rSCAN gives a B1 InAs(001) slab (film thickness 8.5 Å) a work function of 4.9 eV. Experimentally, InAs (phase not stated) has a work function of 4.5 eV (2e+17 carriers per cm³, 4 K, electron field emission).

rev-vdW-DF2 predicts that a two-dimensional structure of TaSnS2Se2 (Pm, No. 6) (1 layer thick) (remark: doubtful) has a work function of 5.5 eV.

LDA predicts that P_S in Au2S (Pn-3m, No. 224) (1 of 8 replaced) (remark: doubtful: it includes the strain energy of another functional's geometry) has a substitution energy of 1.5 eV.

HSE06@PBE gives a two-dimensional structure of MoSSe (Cm, No. 8) (4L) a computed band gap of 1.5 eV. In experiments on MoSSe (Janus 1H monolayer, P3m1), the optical gap is 1.75 eV (monolayer, 77 K, photoluminescence).

GGA-PBE gives AgI (F-43m, No. 216) a bulk modulus of 26 GPa. In the lab, it shows a bulk modulus of 24.3 GPa (cubic ZnS type, mean cation polyhedral modulus, equals crystal's by symmetry).

PET-MAD-S 1.6 (machine-learned potential) gives a CdI2-type PdTe2(10-10) slab (film thickness 7.1 Å) a surface energy of 0.2 J/m².

PBE+D3(BJ) gives Al2In2PAs2Sb (Pmm2, No. 25) a mean electron mass of 0.07 electron masses.

GGA-PBEsol gives RuPt4 (I4/mmm, No. 139) a density of states within about 0.2 eV of the Fermi level of 1.261 states/eV per atom.

revPBE+D3(BJ) gives a two-dimensional structure of SnSSe (P21/m, No. 11) (1 layer thick) (remark: doubtful: it includes the strain energy of another functional's geometry) an energy of formation of -0.4 eV per atom.

GGA-PBEsol gives Va_Sn[0] (site 2 of 3) in Sn3GeSi2N8 (Pm, No. 6) (simulation box of 28 atoms) a computed widest gap near the Fermi level of 0.436 eV and a computed gap between filled and empty levels of 0.000 eV.

HSE06@PBE predicts that ZnGeCl6 (C2, No. 5) has a computed band gap of 3.8 eV.

GGA-PBEsol predicts that a (10-10) film of Ta2GaC (about 8 Å thick (on the ordered crystal's own axes), with In for the outermost Ga) has a density of states within about 0.2 eV of the Fermi level of 0.565 states/eV per atom.